First-principles data

* rhodochrosite (MnCO3) in #167: LDA+U V/N 9.8 Å³/atom [measured: volume = 10.28 Å³/atom (diffraction)]
* GeSiCSn in Cm, at 5 GPa: AM05 V/N 16.9 Å³/atom
* Ge1 Sb2 Se1 Te3 in #160, +1.6% biaxial strain in the (0001) plane: rev-vdW-DF2 V/N 29.3 Å³/atom
* RhCuAl4 in Cmmm: SevenNet-0 (machine-learned potential) V/N 16.6 Å³/atom
* ordered In0.5Ga0.5P0.5As0.5 in #25: GGA-PBEsol V/N 24.0 Å³/atom
* ordered Si0.5Ge0.5 in #11, -1% biaxial strain in the (001) plane: GGA-PBEsol V/N 21.0 Å³/atom
* F4 K2 O1 Te1 in #63, at 3 GPa: r²SCAN V/N 15.8 Å³/atom [measured: F4 K2 O1 Te1 (Cmcm) at ambient pressure: volume = 17.95 Å³/atom (diffraction)]
* Si4 Ta1 Ti1 in #11, P21/m order with 67% unlike pairs: LDA V/N 14.1 Å³/atom
* As5 Ga1 In5 Sb1 in #156: MACE-MPA-0 (machine-learned potential) V/N 29.7 Å³/atom
* As1 Nb4 P5 Ta2 in #44, +2% uniaxial strain along [001]: GGA-PBEsol V/N 15.9 Å³/atom
* Fe2 Ni1 Ru1 in #123, at 5 GPa: GGA-PBE V/N 11.8 Å³/atom
* ZrTi3Si8 in C222, +2% uniaxial strain along [100]: PET-OMat-S (machine-learned potential) V/N 15.1 Å³/atom